Simulation summary

NiAgCu2 (P-3m1) by PET-OMat-S (machine-learned potential) (remark: without LO-TO splitting) => highest Γ-point phonon frequency 262 cm^-1
ordered In0.75Ga0.25Se (P3m1), +0.5% biaxial strain in the (11-20) plane by PBE+D3(BJ) => theoretical minimum direct energy gap 0.332 eV
LiCaSn2 (F-43m) by PET-MAD-S 1.6 (machine-learned potential) => volume per atom 26.2 Å³/atom
LiCu2F5 (Cmcm) by hybrid DFT (HSE06) => maximum spin magnetic moment on a single atom 0.834 μ_B
MoZr2TiSi8 (Amm2), +1.2% shear strain between [100] and [001] by DFT-PBEsol => N(E) within ~0.4 eV of EF 0.452 states/eV per atom, E_strain 0.688 meV atom⁻¹, shear component of the stress tensor 1.224 GPa
hcp Al (P63/mmc) by CHGNet 0.3.0 (machine-learned potential) => volume per atom 16.6 Å³/atom [experimental value: Al (Fm-3m): volume 16.41 Å³/atom (diffraction)]
HfSn3S5Se3 (Pm) by PBE+D3(BJ) => mean Hf-site bond distance (CN = 6) 2.583 angstrom
Pt2Zn3 (P63/mmc) by DFT (r2SCAN) => volume per atom 17.0 Å³/atom